When CdSr2Sb2 in #36 (lattice parameters set to Sr2MgSb2 values) is calculated with DFT-r2SCAN, the calculated smallest direct gap is 1.065 eV.
When HgZn3TeSe3 in Pm is calculated with DFT-HSE06, the calculated smallest direct gap is 1.307 eV.
When aluminum arsenide in #136 is calculated with DFT-HSE06, the calculated smallest direct gap is 2.308 eV. In the lab, AlAs (F-43m) shows a smallest direct gap of 3.02 eV (at room temperature).
We ran DFT-PBEsol on ordered Sn0.125Si0.875 in #25 and found that its calculated smallest direct gap is 0.286 eV.
When RbBrF in #139 is calculated with DFT-HSE06, the calculated smallest direct gap is 3.768 eV.
When AlSb2O4Br in P4/mmm is calculated with DFT-PBEsol, the calculated smallest direct gap is 1.600 eV.
When tetragonal perovskite potassium niobate (-1.5% uniaxial strain parallel to [001]) is calculated with optB88-vdW, the calculated smallest direct gap is 2.264 eV.
When ThLi2K2O4 in #12 (under biaxial strain of -2.25% in the (001) plane, other dimensions fixed) is calculated with M08-SO, the calculated smallest direct gap is 6.840 eV.
When InZn3AgS5 in #1 (pressurized to 3 GPa) is calculated with DSH, the calculated smallest direct gap is 3.091 eV.
We ran HISS on fluorine in #69 (pressurized to 2 GPa) and found that its calculated smallest direct gap is 6.795 eV.
We ran DD-RSH-CAM on ordered Rb0.5K0.5CaAs in #99 (lattice parameters set to RbKCa2P2 values) and found that its calculated smallest direct gap is 2.768 eV.
When Sr2AlVO6 in Fm-3m (on the lattice of Sr2AlTaO6) is calculated with HSEsol, the calculated smallest direct gap is 2.531 eV.
We ran DFT-r2SCAN on ordered Cd0.4Hg0.4Zn0.2Se in #8 (-0.75% isotropic strain within the (001) plane) and found that its calculated smallest direct gap is 0.358 eV.
When Al4P3As in P-4m2 is calculated with MN12-SX, the calculated smallest direct gap is 2.256 eV.
When Lu3AuO6 in P-1 is calculated with DFT-HSE06, the calculated smallest direct gap is 3.731 eV.
We ran r2SCAN0 on ZnPb3STe3 in #160 (lattice parameters set to Pb3CdSTe3 values) (remark: doubtful: a control may not isolate what it is meant to, or may not be quite as described) and found that its calculated smallest direct gap is 1.745 eV.